When CaPbTi2O6 [Amm2, #38] is calculated with r2SCAN meta-GGA, the decomposition energy ΔEd (compound minus competing phases) is 13 meV per atom.

We ran r²SCAN+rVV10 on Sn3S2Br2 [C2/m, #12] and found that its formation energy from the elements is -0.6 eV/atom.

When Nb2O4(TeO3) [C2, #5] is calculated with r2SCAN meta-GGA, the high-frequency dielectric constant is 5.24.

We ran HSE06 hybrid DFT on PrOBr [P4/nmm, #129] (remark: 4f levels left out) and found that its calculated Eg (direct) is 5.54 eV.

We ran LDA against the same mixture on V2B3 [Cmcm, #63] (compare: mixture) and found that its LDA decomposition energy (compound minus competing-phase mixture) is -4 meV per atom.

We ran r²SCAN+rVV10 on SrPb2Cl6 [P-62m, #189] and found that its magnetic moment per atom is 0.0 μB/atom.

We ran r2SCAN meta-GGA on LiBaTeF [P4/nmm, #129] and found that its pressure dependence of the mean index of refraction d⟨n⟩/dP is 10.24 10⁻³ per GPa, its stress-optical constant C_max is 5.37 per TPa, its highest AO figure of merit for longitudinal acoustic waves is 6.35 10⁻¹⁵ s³/kg and its max. Brillouin FOM (n⁷p²/ρv) is 123.1 10⁻⁹ m² s/kg.

Experimentally, Zn2TiO4 (P4322) has a volume of 10.81 Å³/atom (diffraction). We ran r2SCAN meta-GGA on Zn2TiO4 [Cc, #9] and found that its volume per atom is 11 A^3/atom.